crystal; space group; case; functional; remark; result; measured
Tl4Ga4SSe7; P3m1; -; LDA; doubtful: it includes the strain energy of another functional's geometry; formation energy per atom -0.33 eV atom⁻¹; -
SnGe2WO8; Cmm2; -; TPSS; -; density of states within about 0.4 eV of the Fermi energy 0.234 states/eV per atom; -
fluorite-type CoSi2; -; (110) plane strained biaxially by -0.8%; LDA; -; "density of states within about 0.2 eV of the Fermi energy 0.330 states/eV per atom; Fermi velocity averaged over the Fermi surface 7.660 10⁵ m/s; E_strained − E_unstrained 1.810 meV per atom; half-trace of the in-plane stress tensor (compression negative) -2.934 GPa"; -
trigonal HgCd2Te3; P3m1; -; PBEsol; -; atomic volume 34.4 A^3/atom; -
monoclinic Rb2GeSe3; C2/m; (001) plane strained biaxially by +3%; LDA; -; electron effective mass 0.92 m₀; -
hexagonal AlSi3; P-6m2; -; rSCAN; doubtful: it includes the strain energy of another functional's geometry; formation energy per atom 0.54 eV atom⁻¹; -
WSTe; P1; -; PBE+D3(BJ); -; atomic volume 21.5 A^3/atom; -
ordered TiSe1.5S0.5; -; freestanding sheet; HSE06; -; calculated direct gap Eg,dir 1.416 eV; -
LaPbAlNbO6; F-43m; at 5 GPa; PBE; -; density of states within about 0.2 eV of the Fermi energy 0.525 states/eV per atom; -
RuPdCo2Ge4; Pm; -; RPBE; -; magnetic moment 0.13 μB/atom; -
Mg2LuTaO6; P4/mmm; -; SevenNet-l3i5 (machine-learned potential); -; wavenumber of the lowest-lying optical phonon at the Brillouin zone centre (negative if imaginary) -292.0 1/cm; -
orthorhombic TiSrO3; Imma; (001)-plane biaxial strain: -2.4%, cell clamped out of plane; r2SCAN+rVV10; -; electron effective mass 0.65 m₀; TiSrO3 (Pm-3m): electron mass 1.8 mₑ (roughly, a density-of-states mass, at light doping, below 9 K, from the electronic specific heat, on Nb-doped single crystals)
cubic CsO4Cl; F-43m; +1.2% biaxial strain in the (111) plane; HSE06@PBE; -; calculated band gap 7.18 eV; -
rhombohedral TaTiC2; R-3m; -; SevenNet-0 (machine-learned potential); -; atomic volume 10.7 A^3/atom; -
tetragonal Ti2CaPbO6; P4/mmm; constrained to the PbCaZr2O6 lattice; r2SCAN+rVV10; -; calculated band gap 1.89 eV; -
KCoP2O7; P-1; -; PBE+U; -; "cell length a 6.683 angstrom; cell parameter along the b axis 6.771 angstrom; lattice constant c 7.254 angstrom"; -